When CoLa$_{2}$ (space group Pnma) is calculated with r²SCAN, the V/N is 26.5 Å³ per atom.
When Zn$_{4}$Pd$_{2}$Ni (space group I4/mmm) is calculated with r²SCAN, the V/N is 14.3 Å³ per atom.
When GaMoNbTi (space group P4mm) is calculated with r²SCAN, the V/N is 16.1 Å³ per atom.
When ordered Hg$_{0.5}$Cd$_{0.5}$S (space group I$\bar{4}$2d) is calculated with r2SCAN+rVV10, the V/N is 25.3 Å³ per atom.
We ran r²SCAN on TcAgO$_{4}$Br (space group C2/m) and found that its V/N is 18.9 Å³ per atom.
We ran r2SCAN+rVV10 on Pd$_{2}$MnTe$_{6}$ (space group C2/m) and found that its V/N is 26.7 Å³ per atom.
When Al$_{4}$Ag$_{3}$ (space group C2/m) is calculated with r²SCAN, the V/N is 16.4 Å³ per atom.
When In$_{2}$AuCo$_{2}$Sc$_{5}$ (space group P4/mbm) is calculated with r²SCAN, the V/N is 19.5 Å³ per atom.
When Y3Fe2Ge7 (space group Cmmm) is calculated with r²SCAN, the V/N is 18.6 Å³ per atom.
We ran r²SCAN on Ru$_{2}$NpSi$_{2}$ (space group I4/mmm) and found that its V/N is 16.8 Å³ per atom. When Ru2NpSi2 (I4/mmm) is measured, the volume is 16.33 Å³/atom (diffraction).
When MgCoSnF6 (space group P312) is calculated with r2SCAN+U, the V/N is 13.9 Å³ per atom.
When Ag$_{2}$Ni$_{3}$HP$_{3}$O$_{12}$ (space group Ima2) is calculated with r2SCAN+U, the V/N is 10.9 Å³ per atom. Experiment gives Ag2Ni3HP3O12 (Ima2) a volume of 10.77 Å³/atom (296 K, diffraction).
We ran r²SCAN on CsSbPoO$_{6}$ (space group Imma) and found that its V/N is 16.1 Å³ per atom.
We ran r2SCAN+rVV10 on Ca$_{2}$Rb$_{3}$Br$_{2}$Cl$_{5}$ (space group I4/mmm) and found that its V/N is 32.5 Å³ per atom.
When Al$_{4}$Ru$_{3}$Mn (space group I4/mmm) is calculated with r²SCAN, the V/N is 13.4 Å³ per atom.
When GaTa$_{3}$C (space group Cmcm) is calculated with r²SCAN, the V/N is 14.6 Å³ per atom.